Calculated properties

Sb4Se3 (space group R-3m), +3% biaxial strain in the (0001) plane, other dimensions held by HSE06+D3(BJ) => strain energy 18.94 meV/atom, average of the two in-plane principal stresses (tension taken as positive) 3.682 GPa
Al8Co (space group I4/mmm) by PET-OMat-S (machine-learned potential) (remark: doubtful: the cell is unstable against strain in DFT) => isotropic shear modulus μ (Hill approximation) 21.66 GPa, VRH Young's modulus 60.35 GPa, elastic stiffness constant C11 117.2 GPa, elastic stiffness constant C12 96.17 GPa, elastic stiffness constant C13 69.75 GPa, elastic stiffness constant C33 142.3 GPa
In4AuNiLa12 (space group P-62m) by HSE06 => formation energy -0.43 eV/atom
PdCo7 (space group P-6m2) by r²SCAN => total magnetic moment per atom 1.61 μB per atom
MnCaSb2 (space group P4/nmm) by WC => total magnetic moment per atom 0.00 μB per atom
SbCl5 (space group P21/c), at 3 GPa by vdW-DF3-opt2 => me* 0.72 m₀
Rh5Cu2 (space group Immm), -1.2% uniaxial strain along [001] by PET-OMAD-S (machine-learned potential) => volume per atom 12.9 Å^3/atom
CoGe2F6 (space group P-1), on the lattice of CrGe2F6 by r2SCAN+rVV10 => total magnetic moment per atom 0.33 μB per atom
ordered CuIn0.5Al0.5SSe (space group P1) by r²SCAN => formation energy -0.73 eV/atom
IrZnBr6 (space group P3) by SG4 => density of electronic states g(E) within roughly 0.4 eV on either side of the Fermi level 0.633 states/eV per atom
C9H9ClO3 (space group P21), at 2 GPa by LDA => directional harmonic mean hole mass ⟨1/mh*⟩⁻¹ 2.031 m₀
AgSeO3 (space group P21/m) by B1WC => theoretical minimum direct band gap 1.859 eV
InAl2B2BiSb4 (space group Imm2) by M06-SX => theoretical band gap Eg 0.00 eV
Sn2TiS5Se (space group Cm) by r2SCAN+rVV10 => theoretical band gap Eg 0.46 eV
GeC (space group R3m) by HSE06 => theoretical band gap Eg 2.69 eV
MnSn2Se3S3 (space group Cm) by HISS => maximum local spin moment 3.971 μB
elpasolite CrKCs2F6 by PBEsol => incompressibility 39 GPa
In2Pb3O5Se (space group P4/mmm), on the lattice of Ba3In2O5Se by PBEsol => elastic stiffness constant C11 96.02 GPa, elastic stiffness constant C12 96.71 GPa, elastic stiffness constant C13 37.62 GPa, elastic stiffness constant C33 58.95 GPa, elastic stiffness constant C44 -282.3 GPa
Mn2Au4Pd3 (space group C2/m) by HSE06 (remark: not the ground state) => volume per atom 16.3 Å^3/atom
C28H18P6 (space group P-1) by rVV10 (remark: doubtful: it relaxed to a cell whose proportions differ from the given one's by over 8%) => directional harmonic mean hole mass ⟨1/mh*⟩⁻¹ 0.499 m₀
C4H8N10O8 (space group P-1), at 3 GPa by HSE06+D3(BJ) => theoretical minimum direct band gap 3.769 eV, directional harmonic mean hole mass ⟨1/mh*⟩⁻¹ 3.641 m₀
Al5Ag4 (space group P-1) by HSE06 => theoretical band gap Eg 0.00 eV
3R-MoSe2 (space group R3m), +2% uniaxial strain along [0001] by LDA (VWN) => directional harmonic mean hole mass ⟨1/mh*⟩⁻¹ 1.101 m₀; vs lab value: MoSe2 (phase not stated): hole mass = 0.75 m_e (monolayer, spin-resolved, heavier of two spin-split valence bands)
C2H6Se6 (space group P21/c), -0.5% uniaxial strain along [010] by r2SCAN+D3(BJ) => volume per atom 18.6 Å^3/atom
Sn7Ni2La3 (space group Cmmm) by SevenNet-l3i5 (machine-learned potential) => volume per atom 25.1 Å^3/atom
AlIr6Zr (space group P4/mmm) by HSE06 => theoretical band gap Eg 0.00 eV
Pd3NiAu2 (space group P4/mmm), no spin by r²SCAN => density of electronic states g(E) within roughly 0.4 eV on either side of the Fermi level 1.113 states/eV per atom
Pt4AuNi5 (space group P4/mmm) by r²SCAN => density of electronic states g(E) within roughly 0.2 eV on either side of the Fermi level 1.041 states/eV per atom, spin polarisation of the electronic states near the Fermi level -65.41 %, maximum local spin moment 0.963 μB
GeSb2Te4, 2D sheet, +2% uniaxial strain along a shortest lattice vector by r²SCAN => directional harmonic mean hole mass ⟨1/mh*⟩⁻¹ 0.225 m₀
TaP (space group I41md), +3% biaxial strain in the (100) plane by HSE06 => theoretical band gap Eg 0.00 eV; vs lab value: unstrained TaP (I41md): band gap = 0 eV (metallic, no gap)
Rb2GeClBr5 (space group I4mm) by r²SCAN => me* 0.39 m₀
Sr2BiTaO6 (space group Fm-3m) by PBEsol (remark: without LO-TO splitting) => highest phonon wavenumber at q = 0 (without LO–TO splitting) 835 cm⁻¹